Crystal & Functional & Calculated band gap E_g [eV] & expt. \\
\hline
orthoenstatite-type magnesium metagermanate & HSE06 hybrid DFT & 5.03 & optical gap = 5.68 eV (polycrystal, 295 K, diffuse reflectance) \\